Au4Ta (space group No. 12), neutral gold-on-tantalum antisite defect, 30 atoms per supercell
functional: GGA-PBEsol
electronic density of states near the Fermi level (within about 0.4 eV): 0.506 states/eV per atom

wurtzite HgTe
functional: r²SCAN
K0: 39 GPa
measured: HgTe (F-43m): bulk modulus = 45.5 GPa

Hf2Se8TaTi (space group No. 10), vanadium dopant on a hafnium site (site 1 of 2), substitution level 1/4
functional: rVV10
energy of substitution: 2.01 eV

CoGeZr (space group No. 129)
functional: PET-OMat-S (machine-learned potential)
volume per atom: 15.9 Å3/atom

Sc6PdSi2 (space group P31m), As substituting for Si, 1 in 6
functional: r²SCAN
remark: doubtful: the cells may differ in a second way, such as a distortion that only some of them made, so their differences needn't come from the stated change
energy of substitution: -1.43 eV

Au2GeMgS3Se (space group No. 8)
functional: SG4
volume per atom: 21.8 Å3/atom

CoGe (space group No. 166)
functional: GGA-PBEsol
elastic stiffness coefficient c13: 147.8 GPa
elastic stiffness coefficient c33: 227.3 GPa
elastic stiffness coefficient c44: 25.77 GPa
largest local magnetic moment (spin contribution): 0.688 μ_B
VRH Poisson's ratio: 0.421
polycrystalline longitudinal sound velocity: 4.822 km s⁻¹

IrGaS (space group Pmn21), neutral Ga vacancy, 24-atom cell
functional: r²SCAN
largest displacement magnitude among host-lattice atoms: 0.152 Å

CdGa2GeO6 (space group C2/c)
functional: r²SCAN
minimum atomic pair distance r_min: 1.749 Å

Mo2S3Se (space group No. 26), sheet, 4 monolayers
functional: r2SCAN+D3(BJ)-ATM
remark: doubtful
VBM depth below vacuum: 5.93 eV

AlGa3N4 (0 1 0) (space group No. 8), t_film = 4.7 Å
functional: GGA-PBEsol
calculated minimum direct band gap: 1.464 eV
measured: AlGa3N4 (alloy, P63mc): band gap = 3.95 eV (film, 106 nm, 300 K, spectroscopic ellipsometry)

KMoPO5Cl (space group P4/nmm), (100) surface, 12.9 Å film
functional: rMS-RPBEl
largest local magnetic moment (spin contribution): 0.860 μ_B

Al6Gd2YZn6 (space group No. 69)
functional: GGA-PBEsol
electronic density of states near the Fermi level (within about 0.4 eV): 0.410 states/eV per atom
electron spin polarization in an energy window around EF: -35.62 %
maximum zone-centre vibrational frequency of the computational cell: 315.0 cm-1
largest local magnetic moment (spin contribution): 7.040 μ_B
energy of mixing ΔE_mix (reference states: YZn2Al2 and GdZn2Al2, both in space group I4/mmm): 0.219 meV/atom

CuMg2Sc (space group No. 139)
functional: r²SCAN
cell length a: 4.469 Å
length of lattice vector c: 15.64 Å
density: 3.340 g/cm³
average nearest-neighbor distance: 2.836 Å
minimum atomic pair distance r_min: 2.715 Å

Be2MgTe3 (space group No. 9)
functional: mBEEF
remark: doubtful: it includes the strain energy of another functional's geometry
formation energy per atom: -0.62 eV atom⁻¹

AlN (space group No. 225)
functional: PET-OMat-S (machine-learned potential)
volume per atom: 8.4 Å3/atom
measured: AlN (P63mc): volume = 10.43 Å³/atom (diffraction)

LaPdZn11 (space group P-1)
functional: r²SCAN
electronic density of states near the Fermi level (within about 0.4 eV): 0.317 states/eV per atom

Mg2Nb2O7 (1 1 0) (space group No. 12), t_film = 5.2 Å
functional: HSE06
γ_surf: 0.75 J m-2

P2Se6Sn3 (space group No. 147)
functional: r²SCAN
elastic stiffness coefficient c44: 18.65 GPa
VRH Poisson's ratio: 0.355
polycrystalline longitudinal sound velocity: 3.183 km s⁻¹
transverse elastic wave velocity in the polycrystal: 1.508 km s⁻¹
ΘD (elastic): 167.2 K

AgVZr (space group No. 129), niobium dopant on a vanadium site, substitution level 1/8
functional: HSE06
energy of substitution: 0.12 eV

ScNbO4 (space group C2/m), (110) surface, 11.1 Å film
functional: HSE12s
VBM depth below vacuum: 8.26 eV

Br6CrLiRb2 (10-10) (space group No. 164), t_film = 18.9 Å
functional: HISS
VBM depth below vacuum: 6.93 eV

AlRb6Sb3 (space group No. 11), neutral missing antimony atom (8-fold site), 40 atoms per supercell
functional: r²SCAN
mean outward relaxation of the nearest neighbours around the defect: -0.460 Å
largest displacement magnitude among host-lattice atoms: 0.461 Å

AlAuCaMg (0 0 1) (space group No. 12), t_film = 7.6 Å
functional: r²SCAN
electronic density of states near the Fermi level (within about 0.2 eV): 0.432 states/eV per atom

SbSeCl (space group P63mc)
functional: r2SCAN+D3(BJ)
volume per atom: 28.1 Å3/atom

GaSbSe2Te, bromine dopant on a selenium site (2-fold site) in a sheet, substitution level 1/8
functional: LDA
remark: doubtful: it includes the strain energy of another functional's geometry
energy of substitution: -0.58 eV

Au2Cu (space group I4/mmm), (001) surface, 22.9 Å film
functional: SevenNet-0 (machine-learned potential)
γ_surf: 0.70 J m-2

Ni5Sc4Zn (space group No. 123), neutral interstitial carbon, 40-atom cell, chemical potentials of the pure elements
functional: SG4
remark: doubtful: it includes the strain energy of another functional's geometry
formation energy: -0.21 eV

CaPdRhY (space group No. 216)
functional: r²SCAN
electronic density of states near the Fermi level (within about 0.4 eV): 0.426 states/eV per atom

InMgScZn (1 1 0) (space group No. 216), t_film = 21.6 Å
functional: GGA-PBEsol
vacuum work function: 4.17 eV

Bi2Te3 (space group No. 160), sheet, layer number N = 1
functional: HSE06+D3
VBM depth below vacuum: 5.67 eV
measured: Bi2Te3 (R-3m): ionisation energy = 5.3 eV (photoemission threshold)

AsNaSr (1 1 0) (space group No. 216), t_film = 12.6 Å
functional: revTPSS
VBM depth below vacuum: 3.57 eV